First-principles data

triclinic Si₁₁GeN₁₆ (space group P1), +2% uniaxial strain along [001], other dimensions held
functional: DFT (PBEsol)
energy relative to the unstrained structure: 5.035 meV per atom
uniaxial stress σ (positive in tension): 7.721 GPa

rhombohedral CuCrS₂ (space group R3̄m)
functional: DFT (PBEsol)
formation energy: -0.47 eV atom⁻¹

tetragonal CaOsO₂S (space group P4/mmm)
functional: SCAN
average DOS within approximately ±0.2 eV of the Fermi level: 0.414 states/eV per atom

Sr2HfSnO6 (space group P4/mmm), at 10 GPa
functional: DFT (PBEsol)
cell length a: 4.017 Å
lattice constant c: 7.981 Å
density: 7.330 g/cm3
average nearest-neighbour interatomic distance: 2.163 Å
shortest Sr–X distance (X in the first shell): 2.819 Å
first-shell Sr bond distance (max.): 2.843 Å

tetragonal SiO₂ (space group P4₂/mnm), on the lattice of GeO2
functional: DFT (PBE)
calculated direct gap Eg,dir: 2.172 eV

tetragonal BaTiO3 (space group P4mm), +0.75% biaxial strain in the (100) plane
functional: DFT (PBE)
energy relative to the unstrained structure: 0.884 meV per atom
average in-plane stress (tensile positive): 1.446 GPa

tetragonal K₂PdBr₄ (space group P4/mmm)
functional: DFT-LDA
calculated direct gap Eg,dir: 1.128 eV
experiment: optical gap 1.82 eV (single crystal, 8 K, optical absorption)

trigonal WMoS₃Te (space group P3m1), -1.5% biaxial strain in the (0001) plane
functional: DFT-LDA
energy relative to the unstrained structure: 7.705 meV per atom
average in-plane stress (tensile positive): -4.307 GPa